When unstrained HfB2 (P6/mmm) is measured, the volume is 9.90 Å³/atom (diffraction). AlB2-type hafnium diboride (P6/mmm) (uniaxial strain ε = +3% along [0001]) was studied in DFT (PBEsol), where its average volume per atom equals 10 Å³/atom.
Within mBJ, BaAgPSe$_{4}$ (I-4) (keeping the BaAgPS$_{4}$ lattice) is found to have a strong-absorption edge at α = 10 × 10⁴ cm⁻¹ of 2.668 eV, a spectral reflectance at 589 nm of 20.05 %, an index of refraction n for 589 nm light of 2.618, an absorption index k at 589 nm of 0.091, an index of refraction n for 193 nm light of 1.999 and an absorption index k at 193 nm of 1.238.
MgTiO$_{3}$ (magnesium titanium trioxide) (P4mm) was studied in MS2 (remark: doubtful), where its electron effective mass equals 1.01 mₑ.
Within r2SCAN meta-GGA, In$_{2}$TeSe (Fmmm) ((010) biaxial strain, ε = -1.5%) is found to have an average volume per atom of 31 Å³/atom.
the iron lead germanide Fe$_{5}$Pb$_{2}$Ge (I4/mmm) was studied in r2SCAN meta-GGA, where its density of states N(E) averaged over approximately E$_{F}$ ± 0.2 eV equals 0.779 states/eV per atom, its spin polarization near E$_{F}$ equals -54.07 % and its largest atomic spin magnetic moment equals 2.930 μB.
K$_{3}$Tl$_{3}$H$_{4}$F$_{2}$ (C2) (keeping the Cs$_{3}$K$_{3}$H$_{4}$F$_{2}$ lattice) was studied in HSE06 hybrid DFT (remark: doubtful), where its hole effective mass (harmonic mean over directions) equals 0.653 mₑ.
the iron gallium aluminum nitride Fe$_{4}$GaAlN$_{2}$ (P-6m2) was studied in optPBE-vdW, where its average volume per atom equals 11 Å³/atom.
Within PET-OMat-S (machine-learned potential), Sc$_{2}$HfIn intermetallic (P4/mmm) is found to have a formation enthalpy of -0.2 eV/atom.
As measured, unstrained AgBi2 (phase not stated) has a band gap of 0 eV (a metal, no gap). Within HSE06 hybrid DFT, AgBi$_{2}$ intermetallic (P-3m1) (keeping the HgBi$_{2}$ lattice) (remark: doubtful: it relaxed to a cell whose proportions differ from the given one's by over 8%) is found to have a calculated energy gap of 0.0 eV.
MgZr$_{4}$Co$_{5}$ intermetallic (P4/mmm) was studied in SevenNet-0 (machine-learned potential), where its bulk elastic modulus equals 133 GPa.
Within evGW0@PBEsol, Na$_{2}$H$_{4}$InO$_{4}$Cl (P4/nmm) is found to have a calculated energy gap of 6.5 eV.
the iron zinc lead oxide FeZnPb$_{2}$O$_{6}$ (R3) (uniaxial strain ε = +3% along [0001]) was studied in PBEsol+DMFT, where its maximum dynamically screened moment of a d shell in the paramagnetic state equals 2.901 μB and its max. instantaneous d moment equals 3.183 μB.
the cesium magnesium cadmium arsenide CsMg$_{2}$Cd$_{2}$As$_{3}$ (P4mm) was studied in r2SCAN meta-GGA, where its calculated energy gap equals 1.3 eV.
AuAlSiSe$_{4}$ (I-4) was studied in DFT (PBEsol), where its bulk elastic modulus equals 43 GPa.
Within r²SCAN0, the aluminum indium selenide AlIn$_{3}$Se$_{4}$ (Cm) (ordering with P1 symmetry, 0% of pairs unlike) (remark: doubtful: a label or description may not fit the structure that was computed) is found to have a calculated energy gap of 2.4 eV.
Within HSE06 hybrid DFT, NaHCl$_{2}$ (Pnnm) (uniaxial strain ε = +1.5% along [010]) (remark: doubtful: two programs disagree under PBEsol) is found to have a unit-cell parameter c of 4.191 angstrom.
the potassium iron aluminum hydride KFeAlH$_{6}$ (P312) was studied in MACE-MPA-0 (machine-learned potential), where its average volume per atom equals 10 Å³/atom.
the yttrium scandium titanium oxide Y$_{2}$ScTiO$_{6}$ (R-3) was studied in r2SCAN meta-GGA, where its calculated energy gap equals 0.6 eV.
Ti$_{8}$MoWCo$_{6}$ intermetallic (I4/mmm) (keeping the Ti$_{8}$MoWRh$_{6}$ lattice) was studied in r2SCAN meta-GGA, where its mean nearest-neighbour distance equals 2.679 angstrom and its average nearest-neighbor distance at the 14-coordinate Co site equals 2.860 angstrom.
Within r2SCAN meta-GGA, Pt$_{8}$Al intermetallic (I4/mmm) (uniaxial strain ε = -2% along [001]) is found to have a lattice parameter a of 8.395 angstrom, a unit-cell parameter c of 3.836 angstrom, a volumetric mass density of 19.50 g/cm³, a mean nearest-neighbour distance of 2.726 angstrom, a shortest Pt–neighbor distance in the first coordination shell of 2.715 angstrom and a d$_{max}$ from Pt to its first coordination shell of 2.860 angstrom.
C$_{4}$H$_{6}$N$_{2}$Te$_{2}$Ge (Pmmn) (under 1 GPa) was studied in HSE06+D3, where its lattice parameter a equals 7.792 angstrom, its unit-cell edge length b equals 10.62 angstrom, its unit-cell parameter c equals 5.570 angstrom, its volumetric mass density equals 2.953 g/cm³ and its mean nearest-neighbour distance equals 1.278 angstrom.
PtAg6 (I4/mmm) was studied in PET-OMat-S (machine-learned potential), where its lowest optical phonon frequency at Γ (imaginary shown as negative) equals 40.33 cm⁻¹.
the sodium lanthanum zirconium oxide NaLaZr$_{2}$O$_{6}$ (C2/c) was studied in DFT (PBEsol), where its energy per atom referenced to the R3 structure equals 126.3 meV atom⁻¹.
the hafnium tantalum chromium carbide HfTa$_{2}$CrC$_{3}$ (R3m) was studied in DFT (PBEsol), where its magnetic moment per atom equals 0.0 Bohr magnetons per atom.